How well do first-principles methods describe C6H8FeN8O2S2 (C2/c)?

Volume: experiment: 11.49 Å³/atom (120 K, diffraction) | calculated: r2SCAN+rVV10 11.12 Å³/atom